DFT results

crystal  space group  system  functional  remark  result  experiment
MgO3Zn2  I-4m2  V_Zn (q = 0), supercell size: 30 atoms, reference: pure elements  GGA-PBEsol  -  formation energy E_f 5.9 eV  -
N3Ti2Zr  P-3m1  V_Ti (q = 0), supercell size: 24 atoms, reference: pure elements  GGA-PBEsol  -  formation energy E_f 4.1 eV  -
Sn2SiGeO8  Immm  -  r2SCAN+rVV10  doubtful: the cell and its end members may not have kept one structure  E_mix (ref. SnGeO4 and SnSiO4, both Immm) -9.871 meV atom⁻¹  -
Cu5Mn  P2/m  (001) surface, slab thickness = 12.7 Å  GGA-PBEsol  -  N(E) within ~0.2 eV of EF 0.438 states/eV per atom; electron spin polarization in an energy window around EF -27.11 %; maximum site-projected spin moment 3.561 μ_B  -
Hg2La  P6/mmm  (11-20) surface, slab thickness = 7.5 Å  GGA-PBEsol  -  work function φ 3.8 eV  -
CaGaGeH  P3m1  (11-20) surface, slab thickness = 4.2 Å  optB86b-vdW  -  ionization energy 4.2 eV  -
AsCa3O8P  R3m  -  r²SCAN  -  electron effective mass 0.52 m₀  -
Mg2Mo3O8  P63mc  P_O (next to 1 Mg and 3 Mo), 1 of 16 replaced  RPBE  doubtful: it includes the strain energy of another functional's geometry  substitutional energy 4.4 eV  -
MgZnO2  P3m1  Ni substituting for Zn, 1 in 9  GGA-PBEsol  -  calculated largest energy gap near the Fermi level 0.809 eV; calculated E_gap (HOMO-LUMO) 0.000 eV  Mg0.5Zn0.5O (alloy): band gap = 4.5 eV (film)
Ta2O5 (tantalum pentoxide)  Cmmm  (010) surface, slab thickness = 19.7 Å  SCAN  -  conduction band minimum below the vacuum level 4.6 eV  Ta2O5 (phase not stated): electron affinity = 3.3 eV
BaAl4  I4/mmm  -  GGA-PBEsol  -  N(E) within ~0.2 eV of EF 0.269 states/eV per atom  -
ClLi4N  R-3m  (11-20) surface, slab thickness = 5.4 Å  HSE06@PBE  -  calculated direct band gap 2.410 eV  -
PtS2Te2Zr  Pm  -  LDA  doubtful: it includes the strain energy of another functional's geometry  formation energy from the elements -0.8 eV atom⁻¹  -
Ag2Al5  R-3m  V_Al (q = 0) (site 1 of 3), 28 atoms per supercell  GGA-PBEsol  -  N(E) within ~0.4 eV of EF 0.327 states/eV per atom  -
ZnSnO3 (zinc metastannate)  C2/m  (100) surface, slab thickness = 12.6 Å  GGA-PBE  -  conduction band minimum below the vacuum level 5.6 eV  -
monoclinic zirconia  -  (010) surface, slab thickness = 7.8 Å  GGA-PBE  doubtful: it includes the strain energy of another functional's geometry  surface energy 2.3 J m⁻²  ZrO2 (monoclinic, P21/c): mean surface energy = 3.4 J/m² (surface enthalpy, anhydrous surface, averaged over facets, calorimetry on nanoparticles)
Cl2INa3  P-3m1  S_I, 1 of 4 replaced  GGA-PBE  -  maximum site-projected spin moment 0.374 μ_B  -
PdSeS  Pca21  neutral S vacancy, 24-atom cell  rev-vdW-DF2  doubtful  N(E) within ~0.4 eV of EF 0.297 states/eV per atom  -
FeB-type manganese monoboride  Pnma  (001) surface, slab thickness = 4.1 Å  GGA-PBE  doubtful  work function φ 4.7 eV  -
InO3Sc  C2/m  (100) surface, slab thickness = 5.7 Å  GGA-PBEsol  -  ionization energy 6.2 eV  -
HfO2 (hafnium oxide)  -  slab cut parallel to the (100) plane, thickness of about 12 Å, with substitution of the outermost O by S  WC  -  calculated band gap 1.4 eV  -
GdInN2  R-3m  (11-20) surface, slab thickness = 5.2 Å  HSE06+D3(BJ)  -  conduction band minimum below the vacuum level 3.6 eV  -
Ge5STe4  Cm  -  LDA  doubtful  orientationally averaged effective hole mass (harmonic average) 0.066 m₀  -
6H-germanium carbide  -  Ge_i (q = 0), C-rich limit, 36-atom supercell  GGA-PBEsol  doubtful: it includes the strain energy of another functional's geometry  formation energy E_f 7.0 eV  -
CuAu-type BiLi  -  (110) surface, slab thickness = 11.8 Å  GGA-PBE  -  work function φ 3.9 eV  -
Y2CaSe4  Fd-3m  -  MACE-MPA-0+D3(BJ) (machine-learned potential)  -  mean atomic volume 30 A^3/atom  -
Cu5S4Te2Zn  P3m1  Sb_Te (5-fold site), 1 of 6 replaced  GGA-PBE  -  substitutional energy 0.3 eV  -
L12 Ni3Ti  Pm-3m  -  GGA-PBEsol  -  formation energy from the elements -0.5 eV atom⁻¹  Ni3Ti (DO24, P63/mmc): formation enthalpy = -140 kJ/mol
CGeSiSn  P3m1  (11-20) surface, slab thickness = 5.6 Å  PBE+D3(BJ)  -  N(E) within ~0.2 eV of EF 0.324 states/eV per atom  -
ordered TiSi0.875Ge0.125  C2/m  As_Si (site 2 of 5), 1 of 14 replaced  GGA-PBEsol  -  N(E) within ~0.4 eV of EF 0.593 states/eV per atom  -
In3AlP4  Amm2  -  HSE03  -  calculated band gap 1.6 eV  In3AlP4 (alloy, P63mc): band gap = 2.05 eV (nanostructure, 300 K, cathodoluminescence)
ordered Hg0.5Zn0.5S  P3m1  (11-20) surface, slab thickness = 3.9 Å  LDA  doubtful: it includes the strain energy of another functional's geometry  surface energy 0.5 J m⁻²  -